Calculations on β-tridymite SiO2 (P63/mmc) (+2.4% uniaxial strain along [11-20]) with non-SCC DFTB (tight binding) yield an average volume per atom of 16 Å³/atom. Experimentally, unstrained SiO2 (P63/mmc) has a volume of 15.23 Å³/atom (diffraction). Calculations on SnMg4SiO8 (F-43m) with LAK yield an average volume per atom of 10 Å³/atom. Calculations on MgZn3O4 (Pm) with DFT-PBEsol yield an average volume per atom of 12 Å³/atom. With PBE+D3(BJ), we obtain for PtSeTe (P3m1) (P3m1 configuration, 100% heteroatomic pairs) an average volume per atom of 22 Å³/atom. With DFT-PBEsol, we obtain for CsCl-type RbCl an average volume per atom of 29 Å³/atom. As measured, RbCl (Fm-3m) has a volume of 35.63 Å³/atom (diffraction). Calculations on ZnS (P6_3/mmc) with DFT-r2SCAN yield an average volume per atom of 16 Å³/atom. In the lab, ZnS (P63mc) shows a volume of 19.81 Å³/atom (diffraction). With DFT-PBEsol, we obtain for InGaN2 (C2/m) an average volume per atom of 11 Å³/atom. With SevenNet-0 (machine-learned potential), we obtain for Si4CSn3 (Pm) (at 1 gigapascals) an average volume per atom of 22 Å³/atom. With GFN1-xTB (tight binding), we obtain for fluorite-type CoSi2 (+2% (001) biaxial strain) an average volume per atom of 14 Å³/atom. When unstrained CoSi2 (Fm-3m) is measured, the volume is 12.87 Å³/atom (diffraction). With DFT-PBEsol, we obtain for AlGa4P5 (I-4) an average volume per atom of 20 Å³/atom. Calculations on Co3Ir3W2 (Amm2) with DFT (LDA) (remark: doubtful) yield an average volume per atom of 13 Å³/atom. With MACE-MPA-0 (machine-learned potential), we obtain for NaK2Cl3 (P-3m1) (-0.75% (0001) biaxial strain) an average volume per atom of 29 Å³/atom. With PBE+D3(BJ), we obtain for VBiS4 (P2/m) (+2% (100) biaxial strain) an average volume per atom of 21 Å³/atom. Calculations on Al2GaInN4 (P3m1) (-2% (0001) biaxial strain) with DFT-PBE yield an average volume per atom of 12 Å³/atom. With PET-OMAD-S (machine-learned potential), we obtain for InTi2C MAX phase (+0.75% (11-20) biaxial strain) an average volume per atom of 15 Å³/atom. With DFT-PBE, we obtain for Sn2CaSrO6 (P4/mmm) an average volume per atom of 14 Å³/atom. Calculations on Ge2BiSbSe5 (R3m) with DFT (LDA) yield an average volume per atom of 25 Å³/atom. With DFT (LDA), we obtain for GaAlP2 (R3m) an average volume per atom of 20 Å³/atom. Calculations on W3MoFe8 (P3m1) (-2% biaxial strain in the (10-10) plane) with EAM (force field) yield an average volume per atom of 13 Å³/atom. With DFT-r2SCAN, we obtain for WSiC2 (Cm) (+1% uniaxial strain parallel to [100]) an average volume per atom of 12 Å³/atom. With DFT-PBE, we obtain for TaZrC2 (Pmm2) (-1% (010) biaxial strain) an average volume per atom of 12 Å³/atom. With DFT-PBE, we obtain for rutile ZnF2 (-3% uniaxial strain parallel to [001]) an average volume per atom of 12 Å³/atom. When unstrained ZnF2 (P42/mnm) is measured, the volume is 11.56 Å³/atom (293 K, diffraction). Calculations on rock-salt BaO (Fm-3m) with rigid-ion Morse (force field) yield an average volume per atom of 21 Å³/atom. With PET-OMat-S (machine-learned potential), we obtain for TiPbO3 (R3m) an average volume per atom of 13 Å³/atom. When TiPbO3 (P4mm) is measured, the volume is 12.68 Å³/atom (298 K, diffraction). With DFT-r2SCAN, we obtain for AlIn2As3 (I-4m2) an average volume per atom of 26 Å³/atom. Calculations on InB2Sb3 (P-6m2) with PBE+D3(BJ) yield an average volume per atom of 23 Å³/atom. With vdW-DF-C09, we obtain for Cr3Fe3Sn2 (P-6m2) an average volume per atom of 14 Å³/atom. Calculations on NbTiSi4 (F222) with PW91 yield an average volume per atom of 15 Å³/atom. With DFT-PBEsol, we obtain for W2GeSi3 (Cmmm) an average volume per atom of 14 Å³/atom. With PET-OMAD-S (machine-learned potential), we obtain for Nb2Zr2SrBa3O12 (I4mm) (+0.5% uniaxial strain parallel to [001]) an average volume per atom of 14 Å³/atom. Calculations on TaNb2WO8 (P-1) (-1% uniaxial strain along [010]) with PET-OMat-S (machine-learned potential) yield an average volume per atom of 12 Å³/atom. Calculations on Ga2Fe3Mn3 (C2/m) (+0.8% (010) biaxial strain) with DFT-PBEsol yield an average volume per atom of 12 Å³/atom.